DFT results

When C15 ScNi2 is calculated with r²SCAN, the K0 is 156 GPa. We ran MACE-MPA-0 (machine-learned potential) on Br3 Ca1 In1 [No. 62] and found that its mean atomic volume is 36.6 Å³ per atom. We ran PBEsol on Ba1 Cu1 Zn2 [No. 63] (under uniaxial strain of -0.75% in the [100] direction) and found that its mean atomic volume is 21.9 Å³ per atom. We ran PBE0@PBE on ordered GaP0.5As0.5 [No. 115] and found that its calculated energy gap is 2.62 eV. As measured, GaP0.5As0.5 (alloy, F-43m) has a band gap of 2.0 eV (300 K).